First-principles data

At the DFT-PBEsol level, CuCrO2 (R-3m) shows a cell volume per atom of 10.4 Å³ per atom. In experiments on CuCrO2 (R-3m), the volume is 10.91 Å³/atom (diffraction).
At the vdW-DF-cx level, B1 lithium chloride shows a cell volume per atom of 16.6 Å³ per atom. In experiments on it, the volume is 17.00 Å³/atom (diffraction).
At the MACE-MPA-0 (a learned potential that was trained on PBE), at its own relaxed structure and not DFT's level, o-Ni4B3 shows a cell volume per atom of 8.3 Å³ per atom. Measurements on it find a volume of 8.36 Å³/atom (diffraction).
According to DFT-HSE06, disodium telluride (No. 225) has a cell volume per atom of 32.3 Å³ per atom. As measured, it has a volume of 32.60 Å³/atom (diffraction).
At the OFR2 level, chalcopyrite cadmium silicon diarsenide (No. 122) shows a cell volume per atom of 23.6 Å³ per atom.
At the SCAN level, HfAg (P4/nmm) shows a cell volume per atom of 18.9 Å³ per atom.
At the HSEsol level, elemental rubidium (No. 229) shows a cell volume per atom of 90.2 Å³ per atom. As measured, it has a volume of 88.37 Å³/atom (77 K, diffraction).
At the DFT-r2SCAN level, Fe2YbO4 (No. 166) shows a cell volume per atom of 12.2 Å³ per atom. Experiment gives it a volume of 12.33 Å³/atom (diffraction).
According to vdW-DF-cx, PbCsI2Br (No. 62) has a cell volume per atom of 44.2 Å³ per atom. In experiments on PbCsI2Br (P21/m), the volume is 48.16 Å³/atom (295 K, diffraction).
At the revTPSS level, platinum monosulfide (No. 131) shows a cell volume per atom of 18.6 Å³ per atom. In the lab, PtS (P42/mmc) shows a volume of 18.36 Å³/atom (diffraction).
At the rev-vdW-DF2 level, rutile-type zinc difluoride shows a cell volume per atom of 11.9 Å³ per atom. Measurements on it find a volume of 11.56 Å³/atom (diffraction).
At the PBEsol, at 300 K with vibrations, on the crystal relaxed again in that level, Al2Ca3Si3O12 (No. 230) shows a cell volume per atom of 10.5 Å³ per atom. Measurements on it find a volume of 10.37 Å³/atom (103 K, diffraction).
According to DFT-PBEsol, Heusler AlHfNi2 (No. 225) has a cell volume per atom of 13.7 Å³ per atom.
At the RPBE level, chalcopyrite-type ZGP shows a cell volume per atom of 21.1 Å³ per atom. Measurements on it find a volume of 20.05 Å³/atom (diffraction).
At the vdW-DF2 level, RhSb3 (Im-3) shows a cell volume per atom of 28.6 Å³ per atom. In the lab, RhSb3 (Im-3) shows a volume of 24.59 Å³/atom (diffraction).
At the optB88-vdW level, alpha-uranium disilicide shows a cell volume per atom of 18.4 Å³ per atom. When it is measured, the volume is 18.14 Å³/atom (diffraction).
According to PBE0, rock-salt SmTe (Fm-3m) (4f electrons in the valence) has a cell volume per atom of 36.7 Å³ per atom.
At the optB88-vdW level, layered perovskite lanthanum dititanate (No. 4) shows a cell volume per atom of 12.8 Å³ per atom. When La2Ti2O7 (P21) is measured, the volume is 12.65 Å³/atom (diffraction).
At the DFT-PBEsol level, Al3Pt2 (No. 164) shows a cell volume per atom of 15.9 Å³ per atom.
At the DFT-HSE06 level, vysotskite (palladium(II) sulfide) shows a cell volume per atom of 17.2 Å³ per atom. Measurements on PdS (P42/m) find a volume of 17.08 Å³/atom (diffraction).
According to revPBE, NiLuSi3 (No. 65) has a cell volume per atom of 16.1 Å³ per atom.
According to PET-OMat (a learned potential that was trained on PBE), at its own relaxed structure and not DFT's, Mo5Ge3 (No. 193) has a cell volume per atom of 15.4 Å³ per atom.
According to optB88-vdW, CsCl-type AgMg has a cell volume per atom of 18.2 Å³ per atom. Measurements on it find a volume of 16.85 Å³/atom (diffraction).
According to rVV10, dimolybdenum trisulfide (No. 11) has a cell volume per atom of 17.2 Å³ per atom. When it is measured, the volume is 16.48 Å³/atom (diffraction).
At the MACE-MPA-0 (a learned potential that was trained on PBE), at its own relaxed structure and not DFT's level, rock-salt AgCl (Fm-3m) shows a cell volume per atom of 22.3 Å³ per atom. Measurements on it find a volume of 21.33 Å³/atom (diffraction).
According to DFT-r2SCAN, rock-salt cadmium(II) oxide has a cell volume per atom of 13.0 Å³ per atom. Measurements on it find a volume of 12.94 Å³/atom (diffraction).
According to PET-MAD (a learned potential that was trained on r2SCAN), at its own relaxed structure and not DFT's, Cu2Y (No. 74) has a cell volume per atom of 17.6 Å³ per atom. In the lab, it shows a volume of 18.07 Å³/atom (diffraction).
According to r2SCAN+rVV10, beta-manganese monosulfide has a cell volume per atom of 21.0 Å³ per atom. Measurements on MnS (F-43m) find a volume of 21.95 Å³/atom (diffraction).
According to DFT-r2SCAN, PtHg (P4/mmm) has a cell volume per atom of 17.6 Å³ per atom. Experiment gives it a volume of 16.88 Å³/atom (diffraction).
At the r2SCAN-L level, alpha-germanium shows a cell volume per atom of 23.3 Å³ per atom. As measured, Ge (Fd-3m) has a volume of 22.63 Å³/atom (diffraction).
According to PBE+U, ferric oxychloride (No. 59) has a cell volume per atom of 19.2 Å³ per atom. Measurements on FeOCl (Pmmn) find a volume of 16.47 Å³/atom (diffraction).
According to DFT-PBEsol, α-beryllium dichloride (No. 72) has a cell volume per atom of 25.9 Å³ per atom. Experimentally, it has a volume of 22.58 Å³/atom (diffraction).